Computed values

Q: What does PBEsol give for a (11-20)-oriented surface of RbCrSe2 (R3m, rhombohedral) (7.6 Å thick film)?
A: The largest single-site spin moment (m_max) is 3.067 μB.

Task: estimate the HISS result for the (11-20) surface of FrCrSe2 (R-3m) (3.9 Å film).
Answer: largest single-site spin moment (m_max) 3.225 μB

Task: estimate the r2SCAN+SOC result for a (110)-oriented surface of full-Heusler TiFe2Si (4.0 Å thick film) (remark: doubtful).
Answer: largest single-site spin moment (m_max) 1.921 μB and maximum absolute site-resolved orbital moment m_orb 0.046 μB

Task: estimate the r2SCAN+D3(BJ)-ATM result for As substituting for S (next to 2 Ac, 3 Na and 1 Y) in Na2AcYS4 (P2/m) (1 in 16) (remark: doubtful: differences from other cells or methods may come from unequal k-meshes, smearings or other settings).
Answer: largest single-site spin moment (m_max) 0.559 μB

Q: What does LDA+U give for a (100)-oriented surface of Eu2CN2Cl2 (C2/m, monoclinic) (9.4 Å thick film)?
A: The largest single-site spin moment (m_max) is 6.757 μB.

In experiments on FeVO4 (P-1), the ordered moment is 4.51 μB (for Fe, the largest of three sites, along the ellipse's major axis, at 2 K, by neutron diffraction).
Q: What does TASK give for iron vanadate-IV (remark: not the ground state)?
A: The largest single-site spin moment (m_max) is 4.176 μB.

Task: estimate the LDA result for Si on the N site (SiN) in In6NP5 (P3m1, trigonal) (1 out of 4).
Answer: largest single-site spin moment (m_max) 0.324 μB

Q: What does r2SCAN give for SrCaRuCuO6 (R3, rhombohedral)?
A: The largest single-site spin moment (m_max) is 1.750 μB.

Task: estimate the HSE06 result for Cd2CoAs2O8 (P-1, triclinic).
Answer: largest single-site spin moment (m_max) 2.716 μB

Task: estimate the HSE06 result for Fe on the Zn site (FeZn) in Sc4ZnN3 (P63/mmc, hexagonal) (dopant: Fe, 25%).
Answer: largest single-site spin moment (m_max) 3.363 μB

Q: What does PBEsol give for a (100)-oriented surface of InMnF3 (Ama2, orthorhombic) (4.1 Å thick film) (remark: not the ground state)?
A: The largest single-site spin moment (m_max) is 4.067 μB.

Task: estimate the PBEsol result for the (100) surface of IrF4 (Fdd2) (11.7 Å film) (remark: doubtful).
Answer: largest single-site spin moment (m_max) 1.323 μB

Q: What does PBEsol give for a (11-20)-oriented surface of BaCo2F6 (P-31m, trigonal) (8.0 Å thick film)?
A: The largest single-site spin moment (m_max) is 2.596 μB.

Task: estimate the rVV10 result for molybdenum tetrabromide (C2/m, monoclinic).
Answer: largest single-site spin moment (m_max) 0.753 μB

Task: estimate the HSEsol result for KReBr6 (R-3).
Answer: largest single-site spin moment (m_max) 1.778 μB

Q: What does WC give for a (11-20)-oriented surface of copper chromium disulfide (R3m, rhombohedral) (6.9 Å thick film)?
A: The largest single-site spin moment (m_max) is 2.974 μB.

Q: What does r2SCAN give for a (110)-oriented surface of Ca2Cr3O8 (C2/m, monoclinic) (10.2 Å thick film)?
A: The largest single-site spin moment (m_max) is 2.409 μB.

Task: estimate the r2SCAN result for BiFeAl2O6 (R3, rhombohedral) (remark: not the ground state).
Answer: largest single-site spin moment (m_max) 4.036 μB

Q: What does r2SCAN give for the (001) surface of Mg4VO5 (I4/m) (8.5 Å film) (remark: not the ground state)?
A: The largest single-site spin moment (m_max) is 2.379 μB.

Q: What does PBEsol give for LiRaFeF6 (P312, trigonal)?
A: The largest single-site spin moment (m_max) is 4.037 μB.

Q: What does r2SCAN give for a (010)-oriented surface of Mg2MnGaN4 (Pmn21, orthorhombic) (11.4 Å thick film)?
A: The largest single-site spin moment (m_max) is 1.705 μB.

Q: What does HSE06 give for YScCuS2Te2O14 (P1, triclinic)?
A: The largest single-site spin moment (m_max) is 0.748 μB.

Task: estimate the HSEsol result for the (10-10) surface of RbFeMo2O8 (P-3) (14.8 Å film) (remark: not the ground state).
Answer: largest single-site spin moment (m_max) 4.183 μB

Q: What does LDA give for a neutral Ge vacancy (site 7 of 10) in Ge5Si2 (Cm) (42-atom cell)?
A: The largest single-site spin moment (m_max) is 0.000 μB.